Simulation summary

crystal  space group  system  functional  remark  result  lab value
Sc4P3Te  R-3m  -  r2SCAN  -  mass per unit volume 4.09 g/cm^3; signed distance to the hull of all other phases (positive above) 17 meV per atom; E_coh 5.22 eV/atom; D(EF) 0.18 per eV per atom  -
triclinic Mg2B2O5  -  -  r2SCAN  -  rigidity modulus 66 GPa; elastic modulus (E) 170 GPa  Mg2B2O5 (phase not stated): Young's modulus = 264.6 GPa (single crystal, whisker, along whisker axis)
Al7BN8  Cm  -  G0W0@r2SCAN, before the exciton  -  theoretical fundamental gap from G0W0 without electron–hole interaction 5.83 eV  -
Mn5V4O12  C2/c  -  r2SCAN+U  -  largest local moment 4.01 Bohr magnetons; magnetization 0.15 T; FM stabilisation energy against the most favourable competing order -21 meV per magnetic atom  -
InSbS4  I-4  -  r2SCAN  -  mass per unit volume 3.49 g/cm^3; signed distance to the hull of all other phases (positive above) 113 meV per atom; E_coh 3.13 eV/atom  -
Ca2Zr3O8  C2/m  -  r2SCAN  -  rigidity modulus 52 GPa; elastic modulus (E) 136 GPa  -
MgGa2SnN4  I-4  -  r2SCAN  -  magnetic moment 0.00 μB per atom  -
LaPdCuSi2  I-4m2  -  r2SCAN  -  bulk modulus B0 121 GPa  -
K2LiRuH6  P-3m1  -  the RPA on a reaction (on r2SCAN's orbitals, with some energies from r2SCAN)  from its rivals  average H2 desorption energy for complete release (RPA) 1.01 eV per molecule  -
RbLa(SeO3)2  C2/c  -  r2SCAN+rVV10  -  bulk modulus B0 41 GPa  -
MnTl3  P4_2/mnm  -  r2SCAN  -  formation energy from the elements 0.15 eV/atom  -
Ag5Cr2F12  P-1  -  r2SCAN+U  -  rigidity modulus 10 GPa; elastic modulus (E) 28 GPa  -
Ti4Ni4Ge7  I4/mmm  (211) facet, without spin polarization  r2SCAN  -  surface energy 1.51 J m⁻²  -
TiHg  P4/mmm  (100) facet  r2SCAN  -  surface energy 1.49 J m⁻²  -
C6H12PN3  R3m  -  r2SCAN  -  V/N 8.6 A^3/atom  volume = 8.23 Å³/atom (100 K, diffraction)
ThCo2Ni3  Cmmm  -  r2SCAN  -  V/N 13.9 A^3/atom  -
Gd2Co2Al  Immm  -  r2SCAN+DMFT at 600 K with a fixed double counting, paramagnetic  -  DMFT-calculated electronic gap of the paramagnet 0.0 eV; ratio of the DMFT effective mass to the band mass 1.26; coefficient of the T-linear electronic heat capacity per formula unit in DMFT 11.5 mJ/(mol K²); instantaneous local moment (DFT+DMFT) 1.411 Bohr magnetons; DMFT persistent local moment 0.16 Bohr magnetons  -
Sr2CaTi3O9  P4/mmm  -  r2SCAN  -  clamped-ion permittivity ε∞ computed with the r2SCAN functional 5.62  -
Ba2H3I  P-3m1  (10-12) facet  r2SCAN+rVV10  -  surface energy 0.51 J m⁻²  -
YFe2Si2  I4/mmm  (105) facet, without spin polarization  PBEsol  -  surface energy 2.15 J m⁻²  -
tetragonal Mo5Si3  -  -  r2SCAN  -  bulk modulus B0 256 GPa  bulk modulus = 242 GPa (single crystal, average of single-crystal elastic constants)
Ca6ZrO8  Fm-3m  -  r2SCAN  -  mass per unit volume 3.51 g/cm^3; signed distance to the hull of all other phases (positive above) 16 meV per atom; E_coh 6.06 eV/atom  -
Ti2CAs  P6_3/mmc  without spin polarization  r2SCAN  -  V/N 13.3 A^3/atom  -
MgNi2Si2  I4/mmm  (102) facet, without spin polarization  r2SCAN  -  surface energy 1.37 J m⁻²  -